DFT results

We ran optB88-vdW on Hg₂NbMoSe₄ (Pmm2) and found that its ΔH_f is -0.57 eV per atom.
When TbMnN₂ (P4/mmm) is calculated with r2SCAN, the mean atomic volume is 12.0 A^3/atom.
Experimentally, NbC (Fm-3m) has a volume of 11.16 Å³/atom (diffraction). We ran r2SCAN on niobium carbide (NbC) (P6₃/mmc) and found that its mean atomic volume is 11.2 A^3/atom.
When Mg3ZnO4 (I4/mmm) is calculated with r2SCAN, the density is 4.46 g cm⁻³, the signed distance to the hull of all other phases (positive above) is 22 meV per atom and the energy of cohesion is 4.86 eV per atom.
When RbSr(CO₃)F (P6̄m2) is calculated with r2SCAN, the magnetic moment is 0.00 Bohr magnetons per atom.
When Zn₂Al₃Sb₃Se₂ (Imm2) is calculated with HSE06, the calculated energy band gap is 1.53 eV.
When Bi₂NbO₄(AsO₄) (I4̄) is calculated with r2SCAN+rVV10, the mean atomic volume is 12.9 A^3/atom.
We ran r2SCAN on Tl₂HgSnS₄ (I4̄2m) and found that its magnetic moment is 0.00 Bohr magnetons per atom.